| Compound | Space group | System | Method | Result | measured |
|---|---|---|---|---|---|
| monoclinic Cd₃ZnSe₃Te | Pm, no. 6 | ε_biax = -2.4% in the (010) plane, all other strains zero | LC-ωPBE | calculated minimum direct band gap 6.354 eV | - |
| rhombohedral ordered Mg₀.₅Cd₀.₅O | R3̄m, no. 166 | biaxial ε_∥ = +2.4%, (0001) plane | PBEsol | calculated minimum direct band gap 1.738 eV | - |
| monoclinic K₂ScInO₄ | P2/m, no. 10 | - | HSE06 | calculated minimum direct band gap 4.768 eV | - |
| cubic magnesium polonide (MgPo) | F4̄3m, no. 216 | - | HSE06 | calculated minimum direct band gap 1.844 eV | - |
| tetragonal ZrSi₄C₅ | I4̄, no. 82 | - | HSE06 | calculated minimum direct band gap 2.765 eV; VRH shear modulus G 111.4 GPa; E_VRH 283.6 GPa; elastic stiffness c11 329.2 GPa; elastic stiffness c12 134.5 GPa; elastic stiffness c13 154.2 GPa | - |
| hexagonal RbBrF₂ | P6₃/mmc, no. 194 | - | BEEF-vdW | calculated minimum direct band gap 2.685 eV | - |
| orthorhombic Pb₂CdS₃ | Immm, no. 71 | - | HSE06 | calculated minimum direct band gap 1.772 eV | - |
| MgCdPbZnSe4 | I-4 | -1% uniaxial strain along [110] | PBEsol+D3 | calculated minimum direct band gap 2.028 eV | - |
| rhombohedral Lu₂Sc₃In₂N₇ | R3m, no. 160 | - | PBEsol | calculated minimum direct band gap 1.131 eV | - |
| trigonal Hf₂SnS₆ | P3̄m1, no. 164 | - | M06-SX | calculated minimum direct band gap 2.850 eV | - |
| rock-salt GeSe | Fm-3m | - | HSE06 | calculated minimum direct band gap 0.196 eV | GeSe (Pnma): smallest direct gap = 1.15 eV (single crystal, room-temperature absorption) |
| monoclinic Li₂MgTiSe₄ | P2/m, no. 10 | - | SCAN0 | calculated minimum direct band gap 1.631 eV | - |
| monoclinic lanthanum ditelluride (LaTe₂) | C2/m, no. 12 | - | r2SCAN | calculated minimum direct band gap 1.186 eV | - |
| monoclinic Sc₂InAl₂N₅ | C2/m, no. 12 | biaxial ε_∥ = +1%, (001) plane | r2SCAN | calculated minimum direct band gap 2.393 eV | - |
| tetragonal CsSrH₂F | P4/mmm, no. 123 | biaxial ε_∥ = +3%, (001) plane | HSE06 | calculated minimum direct band gap 3.842 eV | - |
| cubic Rb₂NaAlCl₆ | Fm3̄m, no. 225 | - | evGW0@r²SCAN | calculated minimum direct band gap 7.737 eV; median photon energy of the optical transitions 13.79 eV | - |